Simulation summary

Calculations on PtNbS3Se (space group P3m1) with GFN1-xTB (tight binding) (remark: doubtful: it relaxed to a cell whose proportions differ from the given one's by over 8%; without LO-TO splitting) yield an ω_max(Γ) of 304 cm⁻¹.
With PET-OMat-S (machine-learned potential), we obtain for WTa2 (space group C2/m) (remark: without LO-TO splitting) an ω_max(Γ) of 172 cm⁻¹.
Calculations on CsRbLa2O4 (space group P-6m2) (+3% biaxial strain in the (0001) plane, other dimensions held) with DFT (PBEsol) (remark: without LO-TO splitting) yield an ω_max(Γ) of 397 cm⁻¹.
With PET-OMat-S (machine-learned potential), we obtain for Al3Cu2CoCa3Sr3 (space group Cm) (under an applied pressure of 0.5 GPa) (remark: without LO-TO splitting) an ω_max(Γ) of 307 cm⁻¹.
With DFT (PBEsol), we obtain for ordered BeS0.5Se0.5 (space group P-4m2) (under an applied pressure of 3 GPa) (remark: without LO-TO splitting) an ω_max(Γ) of 654 cm⁻¹.
Calculations on In3B3As2Sb4 (space group P3m1) with DFT (PBEsol) (remark: without LO-TO splitting) yield an ω_max(Γ) of 654 cm⁻¹.
With DFT (r2SCAN), we obtain for rutile-type ruthenia ((001) biaxial strain, ε = -2.25%) (remark: without LO-TO splitting) an ω_max(Γ) of 770 cm⁻¹. In experiments on unstrained RuO2 (rutile, P42/mnm), the highest zone-centre phonon is 716 cm⁻¹ (single crystal, B2g, highest of Raman-active modes only, Raman scattering).
With DFT (r2SCAN), we obtain for Al2PtTi (space group P4/mmm) (remark: without LO-TO splitting) an ω_max(Γ) of 392 cm⁻¹.
With DFT (PBEsol), we obtain for Ni3ZnY2 (space group R-3m) (remark: without LO-TO splitting) an ω_max(Γ) of 261 cm⁻¹.
Calculations on RhTiZr2 (space group P4/mmm) with GAM (remark: without LO-TO splitting) yield an ω_max(Γ) of 244 cm⁻¹.
With vdW-DF3-opt1, we obtain for Kr (krypton) (space group P63/mmc) (under an applied pressure of 2 GPa) (remark: without LO-TO splitting) an ω_max(Γ) of 98 cm⁻¹.
With HSE06+D3, we obtain for Sc2Mg2S2Se3 (space group P-3m1) (remark: without LO-TO splitting) an ω_max(Γ) of 481 cm⁻¹.
With DFT (PBEsol), we obtain for NbTi5CN5 (space group P3m1) (remark: without LO-TO splitting) an ω_max(Γ) of 674 cm⁻¹.
Calculations on Al2Ag2SSe3 (space group C2) with DFT (PBEsol) (remark: without LO-TO splitting) yield an ω_max(Γ) of 411 cm⁻¹.
With hybrid DFT (HSE06), we obtain for SnCo2Sc (space group Fm-3m) (remark: doubtful; without LO-TO splitting) an ω_max(Γ) of 260 cm⁻¹.
With PET-OMAD-S (machine-learned potential), we obtain for Ta2CuAl (space group I4/mmm) (remark: without LO-TO splitting) an ω_max(Γ) of 441 cm⁻¹.
Calculations on AlNiO3 (space group R-3) with DFT (r2SCAN) (remark: without LO-TO splitting) yield an ω_max(Γ) of 680 cm⁻¹.
With DFT (r2SCAN), we obtain for AuAgRb2Te2 (space group P-6m2) (remark: without LO-TO splitting) an ω_max(Γ) of 140 cm⁻¹.
With DFT (r2SCAN), we obtain for gamma-titanium monoaluminide (space group P4/mmm) (-2% strain applied along the [001] axis) (remark: without LO-TO splitting) an ω_max(Γ) of 325 cm⁻¹.
With CHGNet 0.3.0+D3(BJ) (machine-learned potential), we obtain for ZnN6 (space group P21/c) (remark: without LO-TO splitting) an ω_max(Γ) of 2294 cm⁻¹.
Calculations on Pt3Ti2ZrSi3 (space group P3m1) ((0001) biaxial strain, ε = +2%) with DFT (PBEsol) (remark: without LO-TO splitting) yield an ω_max(Γ) of 334 cm⁻¹.
Calculations on SnPdLuLi (space group F-43m) with DFT (r2SCAN) (remark: without LO-TO splitting) yield an ω_max(Γ) of 342 cm⁻¹.
With DFT (r2SCAN), we obtain for Zn3CdBe2Te6 (space group P3m1) (sheared by +1.5% between the [1-100] and [11-20] axes) (remark: without LO-TO splitting) an ω_max(Γ) of 479 cm⁻¹.
Calculations on AsSeCl (space group P3m1) with PET-OMat-S+D3(BJ) (machine-learned potential) (remark: without LO-TO splitting) yield an ω_max(Γ) of 282 cm⁻¹.
Calculations on Sn2Mn3VC2 (space group P3m1) (constrained to the VMn3Ga2C2 lattice) with DFT (PBEsol) (remark: doubtful; without LO-TO splitting) yield an ω_max(Γ) of 761 cm⁻¹.
With PET-OMAD-S (machine-learned potential), we obtain for HgAg2GeSSe3 (space group Cm) (remark: without LO-TO splitting) an ω_max(Γ) of 337 cm⁻¹.
With SevenNet-0 (machine-learned potential), we obtain for Sn3Ge4C (space group P3m1) (remark: doubtful: it relaxed to a cell whose proportions differ from the given one's by over 8%; without LO-TO splitting) an ω_max(Γ) of 491 cm⁻¹.
With DFT (r2SCAN), we obtain for GaAl2Ag3Sc3Li3 (space group Imm2) (remark: without LO-TO splitting) an ω_max(Γ) of 398 cm⁻¹.
With DFT (r2SCAN), we obtain for ordered In0.25Al0.75N (space group P3m1) (+2% strain applied along the [0001] axis) (remark: without LO-TO splitting) an ω_max(Γ) of 818 cm⁻¹.
With DFT (r2SCAN), we obtain for ordered Si0.5Ge0.5 (space group P3m1) (under an applied pressure of 4.5 GPa) (remark: without LO-TO splitting) an ω_max(Γ) of 435 cm⁻¹. In the lab, Si0.5Ge0.5 (diamond-type random alloy, Fd-3m) shows a highest zone-centre phonon of 490 cm⁻¹ (film, 300 K, Raman scattering).
Calculations on PdNa2H6 (space group Fm-3m) (+3% strain applied along the [001] axis) with DFT (PBEsol) (remark: without LO-TO splitting) yield an ω_max(Γ) of 1960 cm⁻¹.
With PET-MAD-S 1.6 (machine-learned potential), we obtain for MoNbCSn (space group P-3m1) (remark: without LO-TO splitting) an ω_max(Γ) of 568 cm⁻¹.